DFT results

Task: estimate the r2SCAN+rVV10 result for monoclinic CsSbSe2 (P21/c).
Answer: density 4.87 g/cm³, energy above competing phases -19 meV/atom and cohesive energy 3.09 eV/atom
Experiment gives it a density of 4.92 g/cm³ (direct density measurement).

Q: What does r²SCAN give for the (10-14) surface of ScZrN2 (R-3m)?
A: The surface energy is 1.5 J/m².

Task: estimate the r2SCAN, under hydrostatic pressure result for β-magnesium molybdate (C2/m).
Answer: bulk modulus under hydrostatic pressure 92 GPa

Q: What does r²SCAN give for the (103) tetragonal TiNbIr2 surface (P4/mmm)?
A: The surface energy is 2.5 J/m².

Task: estimate the HSE06+D3 result for rhombohedral diantimony trisulfide (R-3m).
Answer: volume 23 Å³ per atom
Measurements on Sb2S3 (Pnma) find a volume of 24.22 Å³/atom (128 K, diffraction).

Task: estimate the HSE06 result for monoclinic Ba2MnO3 (C2/c).
Answer: largest atomic moment 3.87 μB, magnetisation 0.00 T and lead of parallel spins over the best other order -88 meV per magnetic atom

Q: What does r2SCANh give for wurtzite aluminium nitride?
A: The net moment is 0.0 μB per atom.

Task: estimate the HSE06+D3 result for monoclinic Y12In11AlS36 (Pm).
Answer: volume 26 Å³ per atom

Task: estimate the r2SCAN+rVV10 result for La16MgCu15Sb32 (I-42m).
Answer: volume 25 Å³ per atom

Task: estimate the r²SCAN result for the (010) monoclinic Li2CuF4 surface (Pc).
Answer: adsorption energy of Cl by r2SCAN 1.24 eV

Q: What does r²SCAN give for tetragonal MgB2C2 (I4/mcm)?
A: The energy of formation is -0.1 eV per atom.

Task: estimate the the study of a defect in DD-RSH-CAM (with r2SCAN+rVV10's lattice and size correction) result for the point defect V_O in tetragonal Bi3O2Se3 (I4/mmm).
Answer: distance of the O vacancy's deepest level from a band edge, by DD-RSH-CAM 0.02 eV and defect's donor level by DD-RSH-CAM, below the conduction-band bottom 0.02 eV

Q: What does r²SCAN give for YRh6As4 (P-6m2)?
A: The shear modulus is 60 GPa and the Young's modulus is 163 GPa.

Task: estimate the r²SCAN result for tetragonal UIr2Ge2 (P4/nmm) (spin-unpolarized).
Answer: energy of formation -0.5 eV per atom

Q: What does r2SCAN+rVV10 give for tetragonal Tl9SmTe6 (I4/m)?
A: The volume is 33 Å³ per atom.

Q: What does the study of a defect in HSE06 (with r2SCAN's lattice and size correction) give for the point defect H_i in tetragonal ordered Sn0.25Ge0.5Si0.25 (I-42d)?
A: The defect's acceptor level by HSE06, above the valence-band top is 0.44 eV and the defect's deepest level by HSE06, from the nearer band edge is 0.44 eV.